Computed values

HISS run on PtPdNiSi3 in Pm finished: computed VBM–CBM gap = 0.00 eV
DFT (LDA) run on ordered Cd₀.₈Hg₀.₂O in No. 87 finished: computed VBM–CBM gap = 0.00 eV
GW (G₀W₀@PBE) run on Ag₆AsO₈P in No. 146, biaxial ε∥ = -4.5%, (101̄0) plane (remark: doubtful: the cells may differ in a second way, such as a distortion that only some of them made, so their differences needn't come from the stated change) finished: computed direct band gap = 1.233 eV
DFT-PBEsol run on delta-titanium hydride, +2% [110] uniaxial strain finished: computed VBM–CBM gap = 0.00 eV [experiment: unstrained TiH2 (Fm-3m): band gap 0 eV (metallic, no gap)]
DFT-PBEsol run on uranium iron phosphide UFe₂P₂ in No. 129, biaxial ε∥ = +1.5%, (001) plane finished: DOS near EF (about ±0.2 eV) = 1.091 states/eV per atom, DOS spin polarization near EF = 42.60 %, largest local magnetic moment (spin contribution) = 0.388 μ_B, energy difference ΔE with respect to the unstrained lattice = 6.359 meV/atom, mean biaxial stress (tension positive) = 5.000 GPa
BEEF-vdW run on WTe3 in Cmcm, on the lattice of NbTe3 finished: DOS near EF (about ±0.2 eV) = 0.534 states/eV per atom
DFT (r2SCAN) run on MnFe₃Co₃Pt intermetallic in No. 25, biaxial ε∥ = +1.6%, (010) plane finished: mean atomic volume = 12.6 Å³ per atom
DFT-PBEsol run on tetragonal SrZrO3 in I4/mcm, at 3 GPa finished: electron effective mass m* = 0.69 m_e
WC run on TaRu intermetallic in No. 123, -0.75% [001] uniaxial strain finished: power reflection coefficient at 589 nm = 52.30 %, optical constant n at 589 nm = 4.271, absorption index k at 589 nm = 2.834, optical constant n at 193 nm = 1.243, absorption index k at 193 nm = 3.153
HSEsol run on K2CaZrSe4 in P2/m finished: computed VBM–CBM gap = 1.52 eV
DFT (r2SCAN) run on Sc₄RuCo₂Zn intermetallic in No. 166 finished: DOS near EF (about ±0.2 eV) = 0.554 states/eV per atom
hybrid DFT (HSE06) run on ordered Sn₀.₅Ge₀.₅Se₂, isolated sheet finished: computed VBM–CBM gap = 0.90 eV
HISS run on AlIn₄N₃Sb₂ in No. 8 finished: DOS near EF (about ±0.2 eV) = 0.111 states/eV per atom
MS-B86bl run on Al₂Ga₂N₃Sb in No. 160 finished: formation enthalpy = -0.43 eV per atom
DFT (r2SCAN) run on hafnium palladium antimonide Hf₂PdSb₃ in No. 115 finished: elastic constant C33 = 178.5 GPa, elastic constant C44 = 28.16 GPa, ν (Hill average) = 0.339, polycrystalline longitudinal elastic wave velocity vl = 3.979 km s⁻¹, vt (polycrystal) = 1.965 km s⁻¹, Debye temperature from elastic wave velocities = 234.1 K
SCAN+rVV10 run on niobium disulfide in No. 166 finished: DOS near EF (about ±0.2 eV) = 0.609 states/eV per atom, Fermi-surface average of vF = 4.416 10⁵ m/s
MACE-MPA-0 (machine-learned potential) run on MnPtGa₂ intermetallic in No. 123 (remark: not the ground state) finished: incompressibility = 148 GPa
LAK run on aluminum monoxide in No. 44, biaxial ε∥ = -3%, (010) plane finished: mean atomic volume = 14.2 Å³ per atom
v2-sregTM run on vanadium gallium silicide V₂GaSi in No. 194 finished: DOS near EF (about ±0.2 eV) = 0.885 states/eV per atom
DFT (LDA) run on Ni₃InSn₃ intermetallic in No. 8 finished: DOS near EF (about ±0.2 eV) = 0.484 states/eV per atom
hybrid DFT (HSE06) run on radium tin hydride RaSnH₆ in No. 148 finished: mean atomic volume = 13.5 Å³ per atom
mBEEF run on pentatitanium trisilicide in No. 193 finished: mean atomic volume = 15.2 Å³ per atom [experiment: volume 15.57 Å³/atom (diffraction)]
vdW-DF2 run on GaGe in F-43m finished: DOS near EF (about ±0.2 eV) = 0.723 states/eV per atom, Fermi-surface average of vF = 6.132 10⁵ m/s, polycrystalline shear modulus in the Voigt-Reuss-Hill approximation = 3.93 GPa, elastic constant C44 = 8.84 GPa
TM run on manganese silicide Mn₄Si₇ in No. 116, -1.6% [001] uniaxial strain (remark: doubtful: the cell isn't fully relaxed) finished: hole effective mass (harmonic mean over directions) = 1.903 m_e, energy difference ΔE with respect to the unstrained lattice = 3.954 meV/atom, uniaxial tensile stress (negative in compression) = -6.388 GPa
hybrid DFT (HSE06) run on Mn6ZnSn in P-6m2 (remark: not the ground state) finished: DOS near EF (about ±0.2 eV) = 0.485 states/eV per atom, DOS spin polarization near EF = -38.60 %, largest local magnetic moment (spin contribution) = 3.558 μ_B
mBEEF run on MnPt7 in I4/mmm finished: DOS near EF (about ±0.4 eV) = 1.042 states/eV per atom, largest local magnetic moment (spin contribution) = 4.200 μ_B
DFT-PBEsol run on HfScZn₄ intermetallic in No. 186 finished: elastic constant C33 = 200.5 GPa, elastic constant C44 = 64.03 GPa, ν (Hill average) = 0.252, polycrystalline longitudinal elastic wave velocity vl = 4.800 km s⁻¹, vt (polycrystal) = 2.764 km s⁻¹, Debye temperature from elastic wave velocities = 363.2 K
M05-2X run on La2PbI2 in R-3m, +1% biaxial strain in the (001) plane finished: computed direct band gap = 3.129 eV, optical transition energy (median) = 6.087 eV
WC run on Co₂Ag₃Al₂ intermetallic in No. 12, biaxial ε∥ = -1.6%, (001) plane finished: DOS near EF (about ±0.2 eV) = 0.699 states/eV per atom
hybrid DFT (HSE06) run on PtAlNi intermetallic in No. 156 finished: DOS near EF (about ±0.2 eV) = 0.429 states/eV per atom
DFT-PBEsol run on ruthenium platinum nickel silicide RuPt₄NiSi₄ in No. 38 finished: mean atomic volume = 14.1 Å³ per atom
rev-vdW-DF2 run on AsS₂ in No. 12 finished: mean atomic volume = 22.8 Å³ per atom